Simulation summary

lacunar spinel Ti₄GaS₈
functional: LDA (VWN)
density of states within about 0.4 eV of the Fermi level: 0.651 states/eV per atom

GaAl₃AsSb₃ (#156)
functional: PET-OMAD-S (machine-learned potential)
shear modulus (Hill average): 28.20 GPa
Young's modulus (Hill average): 71.85 GPa
elastic constant C11: 90.68 GPa
elastic constant C12: 36.46 GPa
elastic constant C13: 27.94 GPa
elastic constant C33: 110.8 GPa

LiNbRuPb (F-43m)
functional: PBEsol
hole mass (harmonic mean over directions): 0.616 m_e
shear modulus (Hill average): 56.80 GPa
Young's modulus (Hill average): 151.9 GPa
elastic constant C11: 211.5 GPa
elastic constant C12: 127.2 GPa

NaCaIrH₆ (#129), +0.8% biaxial strain parallel to (001)
functional: PBEsol
energy relative to the unstrained cell: 0.352 meV/atom
mean in-plane stress, positive in tension: 0.738 GPa

Sr₂Ag₂NiO₂Se₂ (#139)
functional: r2SCAN
lattice constant a: 4.086 Å
lattice constant c: 19.51 Å
density: 6.522 g/cm³
mean distance to the nearest neighbour: 2.491 Å
experiment: a = 4.094 Å (powder)

SnGeSeTe (R3m), -1% biaxial strain in the (10-10) plane
functional: mBEEF
volume: 26.9 Å³/atom

Zr₃PO (#148), R3̄-ordered, unlike-pair fraction 25%
functional: r2SCAN
density of states within about 0.4 eV of the Fermi level: 0.418 states/eV per atom

B2 RhMn
functional: PBEsol
bulk modulus: 206 GPa

C₈H₁₂N₄ (#2), +2.4% strain applied along the [001] axis
functional: HSE06+D3
electron effective mass: 3.34 m_e

Zr₄NiGa (#124), P = 12 GPa
functional: r2SCAN
volume: 17.8 Å³/atom

LaGa₂ (#191), -2% strain applied along the [11̄00] axis
functional: r2SCAN
volume: 23.7 Å³/atom
experiment: unstrained LaGa2 (P6/mmm): volume 23.79 Å³/atom (diffraction)

CsNaOsO4 (I-4), +2% uniaxial strain along [001]
functional: r2SCAN
calculated smallest direct gap: 1.435 eV